MACE-MPA-0 (machine-learned potential) predicts that a sheet of ordered Sc2Se0.5Te0.5S2 has an enthalpy of mixing from the two-dimensional end members Sc4SeTe5 and Sc4SeS5 of the same structure type of 28.07 meV atom⁻¹.

PBE predicts that trigonal Pt2Ga3 (P-3m1, #164) has an average DOS within approximately ±0.2 eV of the Fermi level of 0.230 states/eV per atom.

LDA predicts that trigonal Rb2Bi2Al2O7 (P-3m1, #164) has a CBM effective mass of 0.74 m_e.

r2SCAN predicts that the (001) surface of TiSiGe (P2/c) (12.0 Å film) has a vacuum work function of 4.75 eV.

SevenNet-0 (machine-learned potential) gives sodium-site magnesium in tetragonal Na2Ti2Sb2O (I4/mmm, #139) (on 1 of 10 sublattice sites) (remark: doubtful: it relaxed to a cell whose proportions differ from the given one's by over 8%) a substitution energy E_sub of 0.31 eV.

PBE+D4 predicts that trigonal SrZnAlSi2 (P3m1, #156) has an average DOS within approximately ±0.2 eV of the Fermi level of 0.357 states/eV per atom.

rev-vdW-DF2 predicts that a sheet of monoclinic ordered Sn0.5Ge0.5Se0.5Te0.5 (P21/m, #11) (4-layer) has an ionisation energy of 4.83 eV.

PBE+D3(BJ) predicts that a sheet of monoclinic Mo2ReS3Se3 (Cm, #8) (2-layer) (remark: doubtful) has a vacuum work function of 3.94 eV.

LDA gives Cd2SeTe (P-4m2) a cell length a of 4.385 Å and a cell length c of 6.176 Å.

PBEsol gives the (010) surface of Co4HfZrSi4 (C2/m) (7.4 Å film) a calculated band gap of 0.00 eV.

vdW-DF-cx gives a sheet of ordered GeTe0.75Se0.25 (remark: doubtful: it includes the strain energy of another functional's geometry) an enthalpy of mixing from the two-dimensional end members GeSe and GeTe of the same structure type of 9.729 meV atom⁻¹.

r2SCAN gives N substituting for O (4-fold site) in Sr2NiMoO6 (I4/m) (16.7% N) a total magnetization of the cell of 1 μ_B and a maximum local spin moment of 0.944 μ_B.

r2SCAN gives tetragonal CeNi2Ge2 (I4/mmm, #139) an average DOS within approximately ±0.4 eV of the Fermi level of 1.577 states/eV per atom.

PBE predicts that the (010) surface of monoclinic Bi4PO4Cl (C2/m, #12) (3.8 Å thick) has a conduction band minimum below the vacuum level of 3.27 eV.

LAK gives carbon-site oxygen in trigonal Si3C (P3m1, #156) (on 1 of 9 sublattice sites) an average DOS within approximately ±0.4 eV of the Fermi level of 0.109 states/eV per atom.

PET-OMat-S (machine-learned potential) gives tetragonal CrFeNiCu (P4mm, #99) an enthalpy of formation of 0.13 eV per atom.

PBE+D3(BJ) predicts that trigonal TaWS2Se2 (P3m1, #156) has a cell length a of 3.290 Å and a cell length c of 12.35 Å.

r2SCAN gives monoclinic Y3LuO3S3 (Pm, #6) (remark: doubtful: it includes the strain energy of another functional's geometry) an excess enthalpy over a mechanical mixture of Pm Y4O3S3 and Pm Lu4O3S3 of 6.971 meV atom⁻¹.

PBE gives the (0001) surface of hexagonal AgMg3 (P63/mmc, #194) (12.2 Å thick) (remark: doubtful) an average DOS within approximately ±0.2 eV of the Fermi level of 0.407 states/eV per atom.

PBE+D3(BJ) predicts that a sheet of monoclinic CuBr2 (C2/m, #12) (3-layer) has an energy of cleavage of 0.31 J m⁻².

rigid-ion Morse (force field) predicts that orthorhombic Ba2SrZr2SnO9 (Cmmm, #65) has an average volume per atom of 14.4 Å³ per atom.

LDA predicts that the (100) surface of Pt2Mo-type VNi2 (Immm) (6.3 Å film) has a vacuum work function of 4.58 eV.

r2SCAN predicts that Ag (Fm-3m) has an average DOS within approximately ±0.4 eV of the Fermi level of 0.273 states/eV per atom, a ħω_p (directional average) of 9.319 eV and a bulk resistivity × MFP, directional mean of 8.521 10⁻¹⁶ Ω m². Measurements on Ag (Fm-3m) find a plasma energy of 9.1 eV (Drude, interband term separate).

PBE0@PBE predicts that the (010) surface of orthorhombic ordered In0.5Ga0.5N (Pmc21, #26) (11.7 Å thick) has a calculated band gap of 2.08 eV. Experiment gives In0.5Ga0.5N (alloy, wurtzite, P63mc) a band gap of 1.75 eV (film, 295 K, optical absorption).

PET-OMat-S (machine-learned potential) gives Cd substituting for In in NaInF4 (R-3m) (1 in 4) a substitution energy E_sub of 3.77 eV.

HSE06@PBE predicts that the (010) surface of monoclinic ordered Ga0.75Al0.25P0.5As0.5 (Cm, #8) (7.9 Å thick) has a calculated minimum direct band gap of 2.251 eV.

revPBE gives monoclinic Cd3Zn3Se3TeS2 (Cm, #8) an average volume per atom of 27.4 Å³ per atom.

PET-OMat-S (machine-learned potential) predicts that tetragonal Fe2CoNi (P4/mmm, #123) has an elastic stiffness coefficient c11 of 167.5 GPa, an elastic stiffness coefficient c12 of 190.1 GPa, an elastic stiffness coefficient c13 of 134.5 GPa, an elastic stiffness coefficient c33 of 232.1 GPa and an elastic stiffness coefficient c44 of 98.42 GPa.

PBE gives the (100) surface of monoclinic YNbO4 (P21, #4) (15.6 Å thick) a specific surface energy of 0.85 J m⁻².

PBEsol predicts that tetragonal ordered AlAs0.5P0.5 (P-4m2, #115) has an excess enthalpy over a mechanical mixture of F-43m AlAs and F-43m AlP of 6.471 meV atom⁻¹.

LDA predicts that YSc4N5 (C2/m) (remark: doubtful: it includes the strain energy of another functional's geometry) has an enthalpy of formation of -2.47 eV per atom.

r2SCAN gives monoclinic Mg6SeSTe4 (Cm, #8) an enthalpy of formation of -1.12 eV per atom.